Simulation summary

compound & space group & theory & elastic shear modulus [GPa] & E [GPa] & lab value \\
\hline
orthorhombic Dy$_{3}$Rh$_{2}$Ga$_{9}$ & Immm, orthorhombic & DFT (r2SCAN) & 68 & 170 & - \\
hexagonal V$_{3}$SiC$_{2}$ & P6$_{3}$/mmc, hexagonal & DFT (r2SCAN) & 132 & 333 & - \\
trigonal SrBeSbH & P3m1, trigonal & r2SCAN+rVV10 & 44 & 103 & - \\
orthorhombic Mn$_{2}$CoAl$_{2}$B$_{2}$ & Cmmm, orthorhombic & DFT (r2SCAN) & 137 & 313 & - \\
orthorhombic AgZnInTe$_{3}$ & C222$_{1}$, orthorhombic & DFT (r2SCAN) & 17 & 45 & - \\
tetragonal Cu$_{2}$BeSnSe$_{4}$ & I$\bar{4}$, tetragonal & DFT (r2SCAN) & 31 & 81 & - \\
monoclinic Cu$_{16}$Zn$_{7}$CrSn$_{8}$S$_{32}$ & C2, monoclinic & DFT (r2SCAN) & 29 & 77 & - \\
Zn2SiO4 & R-3 & DFT (r2SCAN) & 36 & 99 & - \\
cubic BaMg$_{3}$O$_{4}$ & Pm$\bar{3}$m, cubic & DFT (r2SCAN) & 67 & 167 & - \\
tetragonal YCu$_{2}$Ga$_{2}$ & I4/mmm, tetragonal & DFT (r2SCAN) & 38 & 102 & - \\
tetragonal Ta$_{4}$GeB & P4/mcc, tetragonal & DFT (r2SCAN) & 148 & 365 & - \\
beta-nickel monoaluminide & - & DFT-PBEsol & 80 & 208 & shear modulus = 71.5 GPa (polycrystal, 295 K), Young's modulus = 188 GPa (B2, polycrystal, 298 K, stoichiometric) \\
rhombohedral Bi$_{2}$MgSnO$_{6}$ & R3, rhombohedral & DFT (r2SCAN) & 44 & 114 & - \\
PbSb2Te4 & R-3m & r2SCAN+rVV10 & 21.9 & 53.7 & - \\
monoclinic KHo(CO$_{3}$)$_{2}$ & C2/c, monoclinic & DFT (r2SCAN) & 28 & 74 & - \\
Hg8Cd15ReSe16S8 & #1 & DFT (r2SCAN) & 14 & 38 & - \\